{"compound": "ordered In0.5Al0.5P0.25As0.75", "space_group": "#156", "method": "PET-OMAD-S (machine-learned potential)", "mean lattice thermal conductivity at 300 K [W/(m K)]": 11.53, "lattice thermal conductivity across the c axis at 300 K [W/(m K)]": 13.79, "lattice thermal conductivity along the c axis at 300 K [W/(m K)]": 7.009, "mean lattice thermal conductivity at 300 K with a single isotope of each element [W/(m K)]": 11.54}
{"compound": "TiPdGe", "space_group": "F-43m", "system": "-1.5% biaxial strain in the (110) plane", "method": "DFT (PBEsol)", "volume [Å³ per atom]": 16.7, "experimental value": "unstrained TiPdGe (P-62m): volume = 15.52 Å³/atom (293 K, diffraction)"}
{"compound": "Al3MgCa2", "space_group": "#166", "method": "DFT (PBEsol)", "lowest optical phonon at the zone centre (negative if imaginary) [cm⁻¹]": 155.6, "resistivity from phonons at 300 K (in the basal plane) [μΩ cm]": 11.06, "resistivity from phonons at 300 K (along c) [μΩ cm]": 17.04, "electron-phonon coupling constant λ": 0.370, "electrons' mean free path at 300 K [nm]": 9.353}
{"compound": "AlIn4CuSe8", "space_group": "#111", "method": "DFT (PBEsol)", "bulk modulus [GPa]": 33}
{"compound": "Pt2SnS2Se4", "space_group": "#5", "method": "r2SCAN+D3(BJ)", "calculated smallest direct gap [eV]": 0.990}
{"compound": "MoV3S5Se3", "space_group": "#156", "method": "PBEsol+SOC", "density of states within about 0.4 eV of the Fermi level [states/eV per atom]": 0.411, "largest spin moment on one atom [μB]": 0.747, "largest orbital moment on one atom, in size [μB]": 0.008}
{"compound": "SrBi2O4", "space_group": "R-3m", "system": "+4.5% uniaxial strain along [11-20]", "method": "HSE06+D3(BJ)", "calculated band gap [eV]": 2.99}
{"compound": "Pb2AlNbO6", "space_group": "Fm-3m", "method": "HISS", "calculated smallest direct gap [eV]": 4.297}
{"compound": "Cs2CaCd2S4", "space_group": "C2/m", "system": "on the lattice of Cs2CaCd2Se4", "method": "DFT (PBEsol)", "lowest optical phonon at the zone centre (negative if imaginary) [cm⁻¹]": 27.49, "mean electronic relative permittivity": 4.577, "long-wavelength refractive index (mean over directions)": 2.139}
{"compound": "NbTa5N6", "space_group": "#44", "method": "DFT (r2SCAN)", "electron-phonon coupling constant λ": 0.117, "electrons' mean free path at 300 K [nm]": 32.82}
{"compound": "Pt2RuV", "space_group": "#123", "method": "PET-OMat-S (machine-learned potential)", "bulk modulus [GPa]": 252}
{"compound": "InScSe2O6F2", "space_group": "#6", "method": "optB88-vdW", "mean electron mass [electron masses]": 0.88}
{"compound": "chalcopyrite AgTlSe2", "space_group": "I-42d", "system": "-2.25% biaxial strain in the (100) plane, other dimensions held", "method": "SCAN", "calculated band gap [eV]": 0.00, "experimental value": "unstrained AgTlSe2 (phase not stated): band gap = 0.72 eV"}
{"compound": "SrClBr", "space_group": "#11", "method": "AFQMC", "cohesive energy [eV/atom]": 4.141}
{"compound": "NbB2 (niobium diboride)", "space_group": "#194", "method": "DFT (r2SCAN)", "volume [Å³ per atom]": 9.9}
{"compound": "wurtzite ZnO", "space_group": "P63mc", "system": "-0.5% uniaxial strain along [1-100]", "method": "DFT (r2SCAN)", "lowest optical phonon at the zone centre (negative if imaginary) [cm⁻¹]": 91.26, "mean lattice thermal conductivity at 300 K [W/(m K)]": 49.55, "lattice thermal conductivity across the c axis at 300 K [W/(m K)]": 47.75, "lattice thermal conductivity along the c axis at 300 K [W/(m K)]": 53.16, "mean lattice thermal conductivity at 300 K with a single isotope of each element [W/(m K)]": 55.17, "experimental value": "unstrained ZnO (P63mc): thermal conductivity = 54 W/(m K) (single crystal, along c, 300 K); unstrained ZnO (wurtzite, P63mc): thermal conductivity = 0.54 W/(cm K) (approximate value), thermal conductivity = 60 W/(m K) (in the basal plane)"}